First-principles data

| Compound | Symmetry | measured | Theory | Elastic shear modulus [GPa] | Young's modulus (Y) [GPa] |
|---|---|---|---|---|---|
| Cs₂GeTe₃O₁₂ | R-3m | - | r2SCAN meta-GGA | 93 | 228 |
| In₃Ag₃Mg | R-3 | - | r2SCAN meta-GGA | 30 | 78 |
| Pt₃Rh | I4/mmm | Pt3Rh (alloy, Fm-3m): Young's modulus 201.3 GPa (compiled from Darling) | r2SCAN meta-GGA | 91 | 243 |
| skippenite (Bi₂TeSe₂) | R-3m | - | r²SCAN+D4 | 18 | 45 |
| DyHf4Ru5 | R-3m | - | r2SCAN meta-GGA | 95 | 243 |
| Al₉Pd₂La₃ | Immm | - | r2SCAN meta-GGA | 52 | 128 |
| Hg₂SrO₂Cl₂ | P2₁/c | - | r2SCAN meta-GGA | 19 | 50 |
| Ni₄Sc₅Si₆ | Immm | - | DFT (PBEsol) | 84 | 208 |
| Pb₄PdRh | I422 | - | r²SCAN+rVV10 | 29 | 78 |
| Zn₅Li₂Si₅O₁₆ | P1 | - | r²SCAN+U | 37 | 93 |
| Ru₃TiO₈ | Immm | - | r2SCAN meta-GGA | 102 | 270 |
| FeTaO4 | I41md | - | r2SCAN meta-GGA | 103 | 268 |